ordered In0.25Ga0.75P0.75Sb0.25 [Pmm2], Sb-site Ge (GeSb), substituted fraction x = 1/4 by DFT-HSE06 -> substitution energy E_sub 0.34 eV
ZrHf2Se5S [Cm] by SevenNet-0+D3(BJ) (machine-learned potential) -> Voigt–Reuss–Hill shear modulus 19.15 GPa, Hill Young's modulus EH 48.18 GPa, max. Γ phonon freq. (computed cell) 284.2 cm-1, ΔH_mix relative to ZrHf2Se6 (P-31m) and ZrHf2S6 (P-31m) -0.022 meV atom⁻¹, ν_VRH 0.258
ZrSnPt3Se10 [P3m1], Se-site Br (BrSe) (site 7 of 10), substituted fraction x = 1/30 by rVV10 -> electronic density of states near the Fermi level (within about 0.4 eV) 0.274 states/eV per atom
ScZrRuIr [F-43m], (110) surface, 9.1 Å film by optB88-vdW (remark: doubtful: it includes the strain energy of another functional's geometry) -> specific surface energy 2.16 J/m^2
ordered Al0.75Ga0.25P0.25Sb0.75 [Pm] by DFT-r2SCAN -> formation energy from the elements -0.28 eV per atom
Sc3In3Ga2N8 [Cm], neutral Ga-on-In antisite (site 3 of 3), 48-atom cell, from the pure elements by DFT-r2SCAN -> formation energy E_f -0.54 eV
Ga3N2P [P31m], (10-10) surface, 10.2 Å film by DFT-r2SCAN -> conduction band minimum below the vacuum level 4.22 eV
Hf2PdNiSi2 [R3m] by DFT-PBEsol -> harmonic average of the effective mass of holes over crystal directions 0.699 m₀, Voigt–Reuss–Hill shear modulus 75.50 GPa, Hill Young's modulus EH 195.9 GPa, C11 263.2 GPa, C12 114.9 GPa, C13 104.2 GPa
ordered Hf0.75Ti0.25Se1.25Te0.75 [P3m1], Se-site Sb (SbSe) (site 5 of 5), dopant: Sb, 5% by rVV10 -> electronic density of states near the Fermi level (within about 0.4 eV) 0.330 states/eV per atom
Ba2Rh2Zn [R-3m] by DFT-r2SCAN -> electronic density of states near the Fermi level (within about 0.2 eV) 0.679 states/eV per atom
ScHfMo4 [F-43m], neutral Hf on the Sc site (HfSc), 24-atom supercell, elemental reference states by PET-MAD-S 1.6 (machine-learned potential) -> formation energy E_f -0.23 eV
ordered GeSe0.5Te0.5 [Cm] by GW (G₀W₀@PBE) -> computed minimum direct band gap 0.768 eV
Co2Pt3Cu(101) surface [P4/mmm], film thickness 7.8 Å by DFT-HSE06 -> electronic density of states near the Fermi level (within about 0.2 eV) 0.366 states/eV per atom, spin polarization near EF -10.66 %, maximum site-projected spin moment 2.439 μB
AuSn2 [C2/c], Sn-site Al (AlSn), substituted fraction x = 1/16 by r²SCAN+D3(BJ)-ATM -> substitution energy E_sub 0.12 eV
15R-SiC [R3m], Mn substituting for Si (site 2 of 5), 1 in 20 by MS1 -> net spin magnetisation per cell 3.001 μB, maximum site-projected spin moment 3.025 μB
ordered Zr4PtIn1.5Ga1.5 [I4/mmm] by vdW-DF2 -> computed band-gap energy 0.00 eV
behoite (BeH2O2), O-site P (PO) (site 2 of 2), substituted fraction x = 1/16 by AM05 -> computed E_LUMO − E_HOMO 0.780 eV
delafossite PdCoO2 [R-3m], Cd substituting for Co, 1 in 7 by DFT-PBEsol (remark: doubtful) -> electronic density of states near the Fermi level (within about 0.4 eV) 0.608 states/eV per atom
Sc2NS(11-20) surface [P63/mmc], film thickness 8.3 Å by DFT-r2SCAN -> computed band-gap energy 0.00 eV
Cu2GeSe3 [Cmc21], (100) surface, 11.7 Å film by HISS -> computed minimum direct band gap 1.762 eV [experiment: bulk Cu2GeSe3 (Imm2): band gap 0.78 eV]
MgLuAlO4 [R3m], neutral O vacancy (VO) (next to 1 Al), 28-atom supercell, elemental reference states by DFT-r2SCAN -> formation energy E_f 7.06 eV
K2Mg2Si2O7(10-10) surface [P-31m], film thickness 13.2 Å by DFT-HSE06 -> computed band-gap energy 4.39 eV
La4Zn4SiGe3 [C2] by DFT-PBEsol -> bulk modulus 79 GPa
Mg4In3 [P63/m], In-site Si (SiIn), dopant: Si, 8.33% by vdW-DF-C09 -> electronic density of states near the Fermi level (within about 0.4 eV) 0.404 states/eV per atom